According to DFT-PBEsol, ordered Zr₂.₅Ti₁.₅CoAg₃ (space group I4mm) (under 2.5 GPa) has a near-Fermi-level density of states (DOS, window half-width ≈ 0.4 eV) of 1.067 states/eV per atom, an electron spin polarization in an energy window around E_F of 3.08 % and a largest on-site spin moment of 0.576 μ_B.
At the DFT-r2SCAN level, CoCu (space group P4/nmm) (under 10 GPa) shows a net magnetization of 0.87 μB per atom.
At the DFT-PBEsol level, FePtPdNi (space group Pmm2) ((100) in-plane biaxial strain of -2.4%) shows a near-Fermi-level density of states (DOS, window half-width ≈ 0.4 eV) of 0.935 states/eV per atom, an electron spin polarization in an energy window around E_F of -55.83 %, a largest on-site spin moment of 3.174 μ_B, an E_strain of 15.31 meV atom⁻¹ and a mean in-plane stress σ_∥ (positive = tensile) of -7.938 GPa.
According to r2SCAN+D3(BJ), AsS (space group Cmc2₁) (under 4.5 GPa) has a volume per atom of 18.7 Å3/atom. Measurements on AsS (P21/c) at ambient pressure find a volume of 24.90 Å³/atom (296 K, diffraction).
According to DFT-r2SCAN, Ba₂Sc₂O₅ (space group P4/mmm) (under 3 GPa) (remark: doubtful) has a directional harmonic mean hole mass ⟨1/m_h*⟩⁻¹ of 1.197 m₀.
At the DFT (LDA) level, hexagonal InN ((0001) in-plane biaxial strain of +2.25%) shows a volume per atom of 15.7 Å3/atom. As measured, unstrained InN (P63mc) has a volume of 15.39 Å³/atom (diffraction).
According to DFT-r2SCAN, PbZnTe₂ (space group P4/mmm) (remark: doubtful) has a c-axis length of 13.49 Å.
At the DFT-r2SCAN level, CuGeF₆ (space group R-3) (at the lattice parameters of CuSiF₆) shows a net magnetization of 0.12 μB per atom.
At the r2SCAN-L level, RuFeZn₄ (space group Pmmm) shows a near-Fermi-level density of states (DOS, window half-width ≈ 0.2 eV) of 0.508 states/eV per atom, an electron spin polarization in an energy window around E_F of -24.64 % and a largest on-site spin moment of 2.308 μ_B.
At the DFT-PBEsol level, H₄PbAsCl₃ (space group R3) shows a volume per atom of 20.0 Å3/atom.
According to DFT-PBEsol, BaEu₂Cu₆Al₃ (space group C2/m) ((010) in-plane biaxial strain of +2.4%) has a maximum distance from Cu to its first-shell neighbors of 2.695 Å and an out-of-plane strain ε_⊥ for the (010) orientation of -1.146 %.
At the DFT-PBEsol level, V₄Al (space group Fmmm) shows a near-Fermi-level density of states (DOS, window half-width ≈ 0.2 eV) of 1.348 states/eV per atom.
According to DFT-PBEsol, Ag₄TeO₄S (space group P2₁3) (under 20 GPa) has a calculated energy band gap of 1.44 eV.
According to MACE-MPA-0 (machine-learned potential), U2Cu2In (space group P4/mbm) (remark: not the ground state; without LO-TO splitting) has a top zone-centre optical mode of 209 cm^-1.
According to SevenNet-0 (machine-learned potential), Ga₇N₆Sb (space group R3m) (remark: without LO-TO splitting) has a top zone-centre optical mode of 626 cm^-1.
At the DFT-r2SCAN level, Mg6Ni2Ag (space group P-3m1) (on the lattice of Mg6Ir2Ag) shows a ⟨d_NN⟩ of 2.679 Å and a mean Ni-site bond distance (CN = 14) of 2.982 Å.